Simulation summary

Crystal & Symmetry & Case & Method & Remark & Result & expt. \\
\hline
rhombohedral In$_{2}$ZrN$_{2}$ & R$\bar{3}$m, rhombohedral & - & r2SCAN+D3(BJ) & - & formation energy -0.72 eV/atom & - \\
Heusler TiRu$_{2}$Al & Fm$\bar{3}$m, cubic & - & PET-OMat-S (machine-learned potential) & - & highest zone-centre vibration of the computed cell 314.6 cm⁻¹ & - \\
tetragonal Sc$_{2}$CdSi$_{2}$ & P4/mbm, tetragonal & - & DFT-PBEsol & - & lowest optical phonon at the zone centre (negative if imaginary) 69.81 cm⁻¹; resistivity from phonons at 300 K (in the basal plane) 25.27 μΩ cm; resistivity from phonons at 300 K (along c) 27.21 μΩ cm; electron-phonon coupling constant λ 0.208; electrons' mean free path at 300 K 10.37 nm & - \\
hexagonal Ta$_{4}$Pt$_{3}$ & P6/mmm, hexagonal & - & DFT-HSE06 & - & computed band gap 0.00 eV & - \\
orthorhombic ordered LaBr$_{2}$I$_{0.5}$Cl$_{0.5}$ & Amm2, orthorhombic & - & HISS & doubtful & hole mass (harmonic mean over directions) 1.277 m_e & - \\
trigonal barium digermanide & P$\bar{3}$m1, trigonal & with the lattice vectors of BaSi$_{2}$ & MACE-MPA-0 (machine-learned potential) & - & lowest optical phonon at the zone centre (negative if imaginary) 115.3 cm⁻¹ & - \\
LuIr & P63/mmc & -1.2% uniaxial strain along [0001] & DFT-r2SCAN & - & mean transverse strain 0.644 % & - \\
r-boron nitride & R3m, rhombohedral & uniaxial strain ε = +1% along [11$\bar{2}$0] & sX-LDA & - & computed band gap 4.96 eV & unstrained BN (3-layer polytype, R3m): optical gap = 5.95 eV (8 K, micro-photoluminescence) \\